CuSrBaO<sub>3</sub> in Imm2 by r²SCAN+U → largest atomic moment 0.51 μB, magnetisation 0.00 T
AlCl3 in R-3c by r²SCAN → volume 20 Å³ per atom [experiment: AlCl3 (C2/m): volume = 22.09 Å³/atom (diffraction)]
Sc<sub>3</sub>SiSe<sub>2</sub> in Immm, spin-orbit: if heavy by r²SCAN → phonon-limited resistivity at 300 K along the best direction in r2SCAN, with any correction for spin-orbit coupling 16.70 μΩ cm, ratio of the highest to the lowest resistivity by direction in r2SCAN, with any correction for spin-orbit coupling 1.28, phonon-limited resistivity at 77 K by Ziman's formula in r2SCAN, with any correction for spin-orbit coupling 2.17 μΩ cm, rise of the phonon-limited resistivity with temperature at 300 K in r2SCAN, with any correction for spin-orbit coupling 0.385 % per K, Drude lifetime of the electrons at 300 K in r2SCAN, with any correction for spin-orbit coupling 16.5 fs, plasma energy in r2SCAN, with any correction for spin-orbit coupling 3.93 eV
tetrarooseveltite (bismuth orthoarsenate) by r²SCAN → formation energy -1.4 eV per atom [experiment: BiAsO4 (phase not stated): formation enthalpy = -795.21 kJ/mol (298.15 K)]
CdMgAs<sub>4</sub> in F222 by HSE → theoretical least direct gap 1.54 eV
HfCeSbO<sub>6</sub> in P312, temperature: 300 by Boltzmann equation in the hybrid HSE06 (remark: without scattering by spins) → mean lattice thermal conductivity at 300 K by the Boltzmann equation in HSE06 6.99 W/(m K), lattice thermal conductivity in its worst direction at 300 K by the Boltzmann equation in HSE06 5.49 W/(m K), ratio of the best direction's lattice thermal conductivity to the worst's at 300 K by the Boltzmann equation in HSE06 1.41
(101)-oriented AlNiSi surface in P4/nmm, spin-restricted by r²SCAN → surface energy 1.6 J/m²
Ta<sub>3</sub>Ge<sub>2</sub> in P4/mbm by r²SCAN → net magnetic moment 0.0 μB per atom